formula  space group  case  measured  method  result
SrC2N2S2  #15  uniaxial strain ∥ [010]: -0.8%  unstrained SrC2N2S2 (C2/c): volume = 19.12 Å³/atom (diffraction)  PBE  volume 19.9 Å³ per atom
MgZnHfSiO6  R3  -  -  MACE-MPA-0 (machine-learned potential)  elastic constant C44 47.34 GPa; Poisson's ratio (Hill average) 0.295; longitudinal speed of sound in a polycrystal 6.159 km/s; transverse speed of sound in a polycrystal 3.320 km/s; elastic Debye temperature 506.9 K